Computed values

1. LuBiS3 [R3c, no. 161]: HSE06 hybrid DFT computed least direct gap 2.66 eV, computed band gap with spin-orbit coupling 1.57 eV
2. CaZr2Ir2 [I4/mmm, no. 139], (103) face: r2SCAN meta-GGA surface energy 1.48 J/m²
3. Tm3CrO6 [R-3], (21-34) surface: r2SCAN meta-GGA surface energy 1.52 J/m²
4. MgRh2P [Pnma, no. 62]: r2SCAN meta-GGA magnetic moment 0.00 μB per atom
5. Cu6Zn2Ge [P-1], (122) surface: r2SCAN meta-GGA work function 4.77 eV
6. Sr3Si2As4 [C2/c, no. 15]: r2SCAN+rVV10 density 4.27 g/cm³, energy above competing phases -55 meV/atom, cohesive energy 4.09 eV/atom
7. ZnPt3O6 [Cmmm, no. 65], temperature: 300: Boltzmann equation in PBEsol mean lattice thermal conductivity at 300 K by the Boltzmann equation in PBEsol 23.66 W/(m K), lattice thermal conductivity in its worst direction at 300 K by the Boltzmann equation in PBEsol 17.88 W/(m K), ratio of the best direction's lattice thermal conductivity to the worst's at 300 K by the Boltzmann equation in PBEsol 1.67, mean width of the phonons, as a share of their frequency, at 300 K by the Boltzmann equation in PBEsol 0.98 %, share of the lattice thermal conductivity that is tunnelling between modes at 300 K by the Boltzmann equation in PBEsol 0.87 %
8. Mg4ZrN4 [P-1]: DD-r2SCANH with spin-orbit coupling computed band gap 2.98 eV
9. Zn2WO4 [C2/c]: HSE06 with independent particles electronic permittivity by independent particles on HSE06's bands 5.79, absorption coefficient at 248 nm on HSE06's bands 25.03 per μm
10. stannite-type Ag2ZnSnS4: HSE06 hybrid DFT computed least direct gap 1.36 eV
11. Er4GaTe3 [Cmmm, no. 65]: r2SCAN meta-GGA width of the hyperbolic range of photon energy 0.00 eV, chroma C* 4, lightness L* 62, redness a* 4, yellowness b* 1, least plasma energy over polarisations 3.32 eV
12. TiAl3-type HfGa3: r2SCAN meta-GGA formation energy -0.42 eV per atom; vs lab value: formation enthalpy -169 kJ/mol, or -0.439 eV per atom (give or take 0.028, by direct synthesis calorimetry)